First-principles data

MS-PBEl gives LiPtPd2 (P4/mmm) a near-Fermi-level density of states (DOS, window half-width ≈ 0.2 eV) of 0.731 states/eV per atom and a ⟨vF⟩ of 4.121 10⁵ m/s. r2SCAN-L predicts that Re2GaC (P63/mmc) has a near-Fermi-level density of states (DOS, window half-width ≈ 0.2 eV) of 0.817 states/eV per atom. DFT-PBEsol gives MoNiAg2Al6 (Amm2) (P = 9 GPa) a near-Fermi-level density of states (DOS, window half-width ≈ 0.2 eV) of 0.315 states/eV per atom. DFT (LDA) gives Nb4Ru5Ag (C2/m) a near-Fermi-level density of states (DOS, window half-width ≈ 0.2 eV) of 0.622 states/eV per atom. DFT (LDA) gives CoNi3Ge2 (P4mm) a near-Fermi-level density of states (DOS, window half-width ≈ 0.2 eV) of 0.662 states/eV per atom. DFT-PBEsol gives Ta2PdNi3Al2 (P3m1) (with the lattice vectors of Zr2PdNi3Al2) (remark: doubtful: the average over energy may be far from the value at the Fermi level itself, and can even change the other way) a near-Fermi-level density of states (DOS, window half-width ≈ 0.2 eV) of 0.624 states/eV per atom. DFT-PBEsol gives CaCoC (P4/nmm) a near-Fermi-level density of states (DOS, window half-width ≈ 0.2 eV) of 0.437 states/eV per atom. Experimentally, unstrained Ni3Al (cubic Cu3Au type (L1_2), Pm-3m) has an ordered moment of 0.075 μB (for Ni, magnetisation). DFT-r2SCAN gives γ′-Ni3Al (under uniaxial strain of -0.8% in the [111] direction) a near-Fermi-level density of states (DOS, window half-width ≈ 0.2 eV) of 0.580 states/eV per atom, a ⟨vF⟩ of 3.148 10⁵ m/s, a near-EF spin polarization of -64.59 % and a maximum local spin moment of 0.324 Bohr magnetons. DFT-HSE06 gives ScIn4 (P21/m) (with the lattice vectors of YIn4) a near-Fermi-level density of states (DOS, window half-width ≈ 0.2 eV) of 0.420 states/eV per atom. DFT-HSE06 gives V2FeNi3 (P4/mmm) a near-Fermi-level density of states (DOS, window half-width ≈ 0.2 eV) of 0.450 states/eV per atom, a near-EF spin polarization of -20.38 % and a maximum local spin moment of 3.211 Bohr magnetons. PBEsol+SOC predicts that PbSnCdSe3 (I4mm) has a near-Fermi-level density of states (DOS, window half-width ≈ 0.2 eV) of 0.080 states/eV per atom. DFT-r2SCAN gives Mn3Fe3Pt2Ni2 (P4mm) a near-Fermi-level density of states (DOS, window half-width ≈ 0.2 eV) of 0.595 states/eV per atom, a near-EF spin polarization of -24.81 % and a maximum local spin moment of 3.829 Bohr magnetons.